DFT results

V3Mo [C2/m] | PBEsol+DMFT | max. long-lived d moment (PM state): 0.261 μ_B | largest instantaneous d-shell magnetic moment: 1.883 μ_B | effective mass enhancement: 1.272
SrGeS2 [R-3m] | GGA-PBEsol | formation energy from the elements: -1.1 eV/atom
zinc blende InSb, +1% uniaxial strain along [110] | HISS | average volume per atom: 35 Å^3/atom; vs measured: unstrained InSb (F-43m): volume 33.98 Å³/atom (diffraction)
Sn4STe3 [R-3m], +1% uniaxial strain along [11-20] | r²SCAN0+SOC (remark: doubtful: the cells may be in different spin or electronic states, so their differences needn't come from the stated change) | calculated band gap E_g: 0.4 eV
RbNbO3 [P4mm] | r²SCAN | low-frequency dielectric constant: 30; vs measured: RbNbO3 (Amm2): static permittivity 76 (powder, 200 K, dielectric measurement)
orthorhombic BaSi2 [Pnma], +1% uniaxial strain along [001] | HSE | calculated band gap E_g: 1.4 eV; vs measured: unstrained BaSi2 (orthorhombic, BaSi2 type, Pnma): band gap 1.3 eV (300 K, indirect; one of two listed values)
Co2AuSi2 [P4/mbm] | LAK | electronic DOS in a window of about ±0.2 eV centered on the Fermi energy: 0.309 states/eV per atom
Ti2V3CN4 [P-6m2], on the lattice of Ti2Nb3CN4 | PBEsol+SOC | net magnetic moment μ: 0.1 Bohr magnetons per atom
LaNiCuGa [R3m], -1.5% uniaxial strain along [1-100] | HSE | average volume per atom: 19 Å^3/atom
GaAlInB2N5 [Cm] | LDA | formation energy from the elements: -0.9 eV/atom
ZnIn2S2Se2 [C2] | GGA-PBEsol | θ_D from elastic constants: 223.9 K
intermetallic Ta2W4Ti [R-3m] | HSE | calculated band gap E_g: 0.0 eV
RbSnTe2F [P2_1/m], on the lattice of RbSnSe2F | HSE | calculated band gap E_g: 0.0 eV
rubidium sodium lanthanum iodide RbNa2LaI6 [R3] | GGA-PBEsol | average volume per atom: 43 Å^3/atom
Hf3MoZr2C2N4 [Amm2] | HSE (remark: doubtful) | spin polarization around the Fermi energy: -14.05 %
BeZnGe2Bi4 [I-4] | HISS | calculated band gap E_g: 0.0 eV